When hexagonal B2 Co3 Sc1 in P6/mmm, #191 is calculated with HSE06, the average volume per atom is 9.9 Å³ per atom. Measurements on it find a volume of 10.23 Å³/atom (diffraction). When Rb2SeCl4IBr in I4mm (-1.2% biaxial strain in the (110) plane) is calculated with PBEsol, the average volume per atom is 30.3 Å³ per atom. We ran PBEsol on KLi2Bi in Pmmn and found that its average volume per atom is 28.2 Å³ per atom. We ran r2SCAN+D3(BJ)-ATM+SOC on rhombohedral Al1 Rh1 Sr2 in R3m, #160 and found that its average volume per atom is 32.7 Å³ per atom. When monoclinic Cu2 Ni1 Sn4 in C2/m, #12 (+1% uniaxial deformation along [001]) is calculated with r2SCAN, the average volume per atom is 19.0 Å³ per atom. When orthorhombic La2 Pd1 Rh1 in Amm2, #38 is calculated with PBEsol, the average volume per atom is 23.5 Å³ per atom. When trigonal N1 Ti6 in P-31m, #162 is calculated with PET-OMAD-S (machine-learned potential), the average volume per atom is 14.9 Å³ per atom. When orthorhombic C1 Mo2 Si1 in Pmn2_1, #31 is calculated with r2SCAN, the average volume per atom is 12.9 Å³ per atom.